First-principles data

According to r2SCAN meta-GGA, triclinic Hf₃Ta₂NbC₆ (#2) has an a of 3.212 angstrom, a lattice parameter b of 5.581 angstrom and a unit-cell edge length c of 8.497 angstrom. At the r2SCAN meta-GGA level, Ni_Au in orthorhombic La₂Au (#62) (1 in 8) shows an a of 7.462 angstrom, a lattice parameter b of 5.160 angstrom, a unit-cell edge length c of 9.389 angstrom, an average distance from the dopant site to its 7 nearest neighbors of 3.023 angstrom and a relative change in volume per atom of -1.559 %. Measurements on ErRu2Si2 (I4/mmm) find a = 4.026, c = 9.813 Å (diffraction). According to DFT (PBEsol), tetragonal ErRu₂Si₂ (#139) has an a of 4.137 angstrom, a unit-cell edge length c of 9.492 angstrom, a mass density of 8.701 g/cm3, a mean nearest-neighbor separation of 2.514 angstrom and a shortest interatomic distance of 2.355 angstrom. According to r2SCAN+rVV10, Cl_C (site 1 of 2) in hexagonal graphite (C) (1 in 48) (remark: doubtful: the cell's symmetry or starting geometry may have kept it from a lower structure) has an a of 2.479 angstrom, a unit-cell edge length c of 6.616 angstrom, an average distance from the dopant site to its 3 nearest neighbors of 1.698 angstrom and a relative change in volume per atom of 1.755 %. According to r2SCAN meta-GGA, cubic CoIn₂O₄ (#227) has an a of 8.934 angstrom. According to r2SCAN meta-GGA, Ge_Bi in rhombohedral BiNiF₆ (#148) (1 in 4) has an a of 5.133 angstrom, a unit-cell edge length c of 14.24 angstrom, an average distance from the dopant site to its 6 nearest neighbors of 1.820 angstrom and a relative change in volume per atom of -6.521 %. According to DFT (PBEsol), monoclinic Sn₅Se₄ (#14) has an a of 7.368 angstrom, a lattice parameter b of 5.676 angstrom and a unit-cell edge length c of 12.13 angstrom. At the r2SCAN meta-GGA level, Cr_Al in Ti₄AlN₃ MAX phase (25% Cr) shows an a of 2.978 angstrom, a unit-cell edge length c of 23.43 angstrom, an average distance from the dopant site to its 12 nearest neighbors of 2.899 angstrom and a relative change in volume per atom of -0.033 %. At the r2SCAN meta-GGA level, Ag_Zn (site 3 of 3) in tetragonal Ca₂Zn₄Ga₃Si (#115) (1 in 12) shows an a of 4.151 angstrom, a unit-cell edge length c of 10.84 angstrom, an average distance from the dopant site to its 5 nearest neighbors of 2.590 angstrom and a relative change in volume per atom of 0.753 %. According to r2SCAN meta-GGA, monoclinic Al₃B₂As₅ (#8) has an a of 6.591 angstrom, a lattice parameter b of 18.71 angstrom and a unit-cell edge length c of 3.726 angstrom. At the r2SCAN+rVV10 level, Se substituting for O (site 2 of 3) in Sn5O6 (P21/c) (1 in 24) shows an a of 13.80 angstrom, a lattice parameter b of 4.949 angstrom, a unit-cell edge length c of 5.782 angstrom, an average distance from the dopant site to its 3 nearest neighbors of 2.598 angstrom and a relative change in volume per atom of 4.487 %. Measurements on CaSi2 (I41/amd) find a = 4.283, c = 13.52 Å (α-ThSi2 type, high-pressure high-temperature synthesised form, X-ray diffraction). According to r2SCAN meta-GGA, α-ThSi2-type CaSi₂ has an a of 4.266 angstrom and a unit-cell edge length c of 13.50 angstrom. At the r2SCAN meta-GGA level, orthorhombic Al₃NP₂ (#44) shows an a of 3.595 angstrom, a lattice parameter b of 10.92 angstrom and a unit-cell edge length c of 5.047 angstrom. According to r2SCAN meta-GGA, Na_Al (site 1 of 2) in monoclinic CaAl₂O₄ (#11) (1 in 8) has an a of 5.649 angstrom, a lattice parameter b of 3.775 angstrom, a unit-cell edge length c of 7.196 angstrom, an average distance from the dopant site to its 6 nearest neighbors of 2.199 angstrom and a relative change in volume per atom of 4.000 %. At the r2SCAN meta-GGA level, tetragonal Nb₂CrMn (#123) shows an a of 4.340 angstrom and a unit-cell edge length c of 3.067 angstrom. At the r2SCAN meta-GGA level, Sb substituting for Sn in La2Pt3Sn (P63/mmc) (1 in 6) shows an a of 4.540 angstrom, a unit-cell edge length c of 16.32 angstrom, an average distance from the dopant site to its 3 nearest neighbors of 2.630 angstrom and a relative change in volume per atom of -0.057 %. At the r2SCAN meta-GGA level, N_O (site 3 of 4) in monoclinic Mg₆CdZnO₈ (#12) (12.5% N) shows an a of 20.11 angstrom, a lattice parameter b of 3.021 angstrom, a unit-cell edge length c of 5.266 angstrom, an average distance from the dopant site to its 6 nearest neighbors of 2.183 angstrom and a relative change in volume per atom of 1.009 %. According to r2SCAN meta-GGA, orthorhombic MgY₂Rh₄P₃ (#21) has an a of 5.541 angstrom, a lattice parameter b of 5.541 angstrom and a unit-cell edge length c of 10.66 angstrom. According to r2SCAN meta-GGA, Fe_Tc in B2 VTc (1 in 16) has an a of 2.997 angstrom, an average distance from the dopant site to its 8 nearest neighbors of 2.582 angstrom and a relative change in volume per atom of -0.845 %. According to r2SCAN meta-GGA, triclinic In₃P₂As (#1) has an a of 5.972 angstrom, a lattice parameter b of 7.315 angstrom and a unit-cell edge length c of 8.443 angstrom. At the r2SCAN meta-GGA level, P_Si (site 8 of 13) in monoclinic GeSi₁₃ (#8) (7.69% P) shows an a of 16.66 angstrom, a lattice parameter b of 3.856 angstrom, a unit-cell edge length c of 9.370 angstrom, an average distance from the dopant site to its 4 nearest neighbors of 2.319 angstrom and a relative change in volume per atom of -1.797 %. At the r2SCAN meta-GGA level, a substitutional vanadium impurity at the Te site in paratellurite (TeO₂) (1 in 8) shows an a of 4.841 angstrom, a unit-cell edge length c of 7.633 angstrom, an average distance from the dopant site to its 4 nearest neighbors of 1.804 angstrom and a relative change in volume per atom of -1.296 %. According to r2SCAN+rVV10, ScGeSbSe4 (R3m) has an a of 3.900 angstrom and a unit-cell edge length c of 39.99 angstrom. At the r2SCAN meta-GGA level, TaMo7 (R-3m) shows an a of 4.479 angstrom and a unit-cell edge length c of 21.93 angstrom. According to r2SCAN meta-GGA, Sn_Sb (next to 4 Al) in orthorhombic In₂Al₃As₃Sb₂ (#44) (1 in 10) has an a of 4.258 angstrom, a lattice parameter b of 4.249 angstrom, a unit-cell edge length c of 30.42 angstrom, an average distance from the dopant site to its 4 nearest neighbors of 2.617 angstrom and a relative change in volume per atom of 0.126 %. According to DFT (PBEsol), Ag2SiS3 (Cc) has an a of 6.552 angstrom, a lattice parameter b of 12.05 angstrom and a unit-cell edge length c of 6.446 angstrom. According to rVV10, orthorhombic MnTe₂ (#63) has an a of 3.904 angstrom, a lattice parameter b of 6.555 angstrom and a unit-cell edge length c of 12.50 angstrom. According to r2SCAN+D3(BJ), triclinic Bi₅SbSe₂Te₇ (#1) has an a of 4.311 angstrom, a lattice parameter b of 11.42 angstrom and a unit-cell edge length c of 11.50 angstrom. At the r2SCAN meta-GGA level, tetragonal Cd₄ZnSeTe₄ (#119) shows an a of 4.508 angstrom and a unit-cell edge length c of 32.01 angstrom. At the DFT (PBEsol) level, Ag_Mg in monoclinic CaMg₂Co₉ (#12) (1 in 6) shows an a of 8.353 angstrom, a lattice parameter b of 4.823 angstrom, a unit-cell edge length c of 8.221 angstrom, an average distance from the dopant site to its 16 nearest neighbors of 2.858 angstrom and a relative change in volume per atom of -0.089 %. At the r2SCAN meta-GGA level, Pb substituting for Ru (site 2 of 3) in BiRu3O6 (R3) (1 in 9) shows an a of 5.629 angstrom, a unit-cell edge length c of 13.21 angstrom, an average distance from the dopant site to its 6 nearest neighbors of 2.365 angstrom and a relative change in volume per atom of 5.111 %. At the r2SCAN meta-GGA level, N substituting for Ge (site 1 of 3) in Sn5Ge3Si4 (P3m1) (1 in 9) shows an a of 4.139 angstrom, a unit-cell edge length c of 20.77 angstrom, an average distance from the dopant site to its 4 nearest neighbors of 2.189 angstrom and a relative change in volume per atom of -3.335 %.